Within B3LYP, InNaO₂ (space group R3̄m) is found to have a V/N of 12.7 Å³ per atom. Within B3LYP, Os₄EuSb₁₂ (space group Im3̄) is found to have a V/N of 25.1 Å³ per atom. In the lab, CdCO3 (R-3c) shows a formation enthalpy of -750.6 kJ/mol (otavite, 298 K). Within PET-OMATPES (a learned potential that was trained on r²SCAN), at its own relaxed structure and not DFT's, calcite-type CdCO₃ is found to have a ΔEf of -1.46 eV per atom. In the lab, SiC (F-43m) shows a = 4.36 Å (β, cubic, 300 K). beta-SiC was studied in BLYP, where its unit-cell parameter a equals 4.412 Å. Ta2NiS5 (space group Cmcm) was studied in r²SCAN+D4, where its V/N equals 19.9 Å³ per atom. Measurements on ThN (Fm-3m) find a volume of 17.01 Å³/atom (diffraction). Within RPBE, rock-salt ThN (space group Fm-3m) is found to have a V/N of 17.6 Å³ per atom. Within SCAN, bertrandite (Be₄Si₂O₉H₂) is found to have a C33 of 233 GPa, a C44 of 95.9 GPa and a C66 of 66.6 GPa. clinopyroxene FeCaSi₂O₆ was studied in r²SCAN+U (remark: in its own antiferromagnetic order), where its net spin moment equals 0.00 μ_B/atom. In experiments on Li2SO4·H2O (P21), the static permittivity is 10.3 (298 K, component eps22). Within RPBE, Li₂SO₄·H₂O (space group P2₁) is found to have an εs of 5.6. When TiMgLa2O6 (P21/c) is measured, the volume is 12.10 Å³/atom (diffraction). double perovskite TiMgLa₂O₆ was studied in optB88-vdW, where its V/N equals 12.3 Å³ per atom. When BaLiF3 (Pm-3m) is measured, the refractive index is 1.5 (at 589 nm). Within DFT-r2SCAN, inverse perovskite BaLiF₃ (structure relaxed with r2SCAN+rVV10) (remark: of the electrons alone, at long wavelengths) is found to have a refractive index (RI) of 1.59 and a birefringence of 0.000. Measurements on TaKO3 (Pm-3m) find an electronic permittivity of 4.3 (single crystal, infrared reflectivity). cubic TaKO₃ was studied in DFT-PBE, where its ε∞ equals 5.41. When SnTe (Fm-3m) is measured, a = 6.327 Å (β, cubic). rock-salt SnTe (space group Fm-3m) was studied in r²SCANh, where its unit-cell parameter a equals 6.370 Å. Within DFT (LDA), α-MoZnO₄ is found to have an ε∞ of 3.94. In experiments on LuLa3Se6 (Pnnm), the band gap is 1.26 eV (powder, diffuse reflectance). Within DFT (LDA), LuLa₃Se₆ (space group Pnnm) is found to have a computed Eg of 0.11 eV. RhCeAs (space group Pnma) was studied in r²SCANh, where its ΔEf equals -1.35 eV per atom. Measurements on CoSi2 (Fm-3m) find a volume of 12.87 Å³/atom (diffraction). Within MACE-MPA-0 (a learned potential that was trained on PBE), at its own relaxed structure and not DFT's, CaF2-type CoSi₂ is found to have a V/N of 13.0 Å³ per atom. As measured, SrO (Fm-3m) has a volume of 17.19 Å³/atom (298 K, diffraction). Within optB86b-vdW, NaCl-type SrO is found to have a V/N of 17.1 Å³ per atom. In experiments on UB4 (P4/mbm), the volume is 9.97 Å³/atom (diffraction). Within DFT-r2SCAN, UB₄ (space group P4/mbm) is found to have a V/N of 10.1 Å³ per atom. When CdSnP2 (I-42d) is measured, the band gap is 1.17 eV (chalcopyrite, direct, lowest interband transition A). chalcopyrite CdSnP2 (space group I-42d) was studied in r²SCAN+D3, where its computed minimum vertical gap between the valence and conduction bands equals 0.86 eV. Within HSEsol, orthorhombic CoP is found to have a spin magnetic moment of Co of 0.38 μB. Within PBE+U, zircon-type VYbO₄ (remark: the same as without the splitting, since it is a metal in PBE+U) is found to have a highest zone-center phonon frequency with LO-TO splitting of 866 1/cm. Measurements on NbKO3 (Pm-3m) find a C44 of 90 GPa (cubic perovskite). cubic perovskite NbKO₃ was studied in DFT (LDA), where its C33 equals 454 GPa, its C44 equals 95.7 GPa and its C66 equals 95.7 GPa. In the lab, Rh2S3 (Pbcn) shows a = 8.462, b = 5.985, c = 6.138 Å (diffraction, on the paper's own axes). Rh2S3 (space group Pbcn) was studied in HSEsol, where its unit-cell parameter a equals 8.376 Å, its length of lattice vector b equals 5.925 Å and its cell length c equals 6.084 Å.